First-principles data

Formula, Space group, Case, Method, Remark, Result, observed
WLi3O3H3, R3, -, HSE06 hybrid DFT, doubtful, harmonic average of the effective mass of holes over crystal directions 3.549 m0, -
BaMgPH, P4/nmm, -, SCAN+rVV10, -, harmonic average of the effective mass of holes over crystal directions 0.756 m0, -
CsPbBr3, P4/mbm, +1.2% biaxial strain in the (001) plane, r2SCAN meta-GGA, -, harmonic average of the effective mass of holes over crystal directions 0.238 m0; strain energy per atom 1.127 meV atom⁻¹; avg. in-plane stress (+ = tension) 0.403 GPa, unstrained CsPbBr3 (Pnma): hole mass 0.26 m_e (angle-resolved photoelectron spectroscopy)
AlGaIn5N7, R3m, -, DFT (PBEsol), -, harmonic average of the effective mass of holes over crystal directions 0.646 m0, -